Simulation summary

crystal	space group	case	functional	volume [A^3/atom]	experiment
PtAu	P4/mmm	(3,3) superlattice	PBE	16.7	-
Ni2MnFe	P-6m2	(4,4) superlattice	PBEsol	10.5	-
BaPBr	Cc	-	PBEsol	31.6	-
TaWGeSi3	Cm	-	PBEsol	14.2	-
B4AsPSb2	R3m	2 + 2 superlattice	PBEsol	15.2	-
TiTaWVC2	Pm	(2,2) superlattice	PBE	12.6	-
Rh	-	-	LDA	13.3	volume = 13.75 Å³/atom (diffraction)
AgAu	P4/mmm	(1,1) superlattice	r2SCAN+rVV10	17.2	-
TiVO4	Pnc2	-	PBEsol	9.9	-
Hf2SnSiO8	I-4m2	-	r2SCAN	11.9	-
anatase-type SnO2	I41/amd	-	RPBE	14.4	SnO2 (P42/mnm): volume = 11.91 Å³/atom (diffraction)
K2AgP	Cmcm	-	PET-OMAD-S (machine-learned potential)	27.3	volume = 28.14 Å³/atom (diffraction)
Sc2AlBP4	Pm	-	PET-OMAD-S (machine-learned potential)	18.9	-
InGaSb2	C222	-	PET-OMat-S (machine-learned potential)	26.3	-
Ti2TaNbCu4	P4/mmm	-	PBEsol	14.3	-
ZnPbHg2S2Te2	P3m1	1 + 1 superlattice	PBE	31.7	-
ZnHgS2	Pmn2_1	-	Stillinger-Weber (force field)	22.4	-
SiGe	I-4m2	(3,3) superlattice	Tersoff (force field)	21.3	-
ZnCdTi2C2Se2	Pmm2	(2,2) superlattice	PET-MAD-S 1.6 (machine-learned potential)	18.5	-
BaCaAl4Pb2Si2	P3m1	(1,1) superlattice	PBE	26.2	-
PdPtTe2	P2_1/m	-	PET-OMAD-S (machine-learned potential)	22.2	-
HfSiO4	Cmmm	-	PBE	10.5	HfSiO4 (I41/amd): volume = 10.73 Å³/atom (diffraction)
hexagonal Na3Bi	P6_3/mmc	-	PBEsol	30.5	-
HfZrTi2N4	Cm	(1,1) superlattice	r2SCAN	10.8	-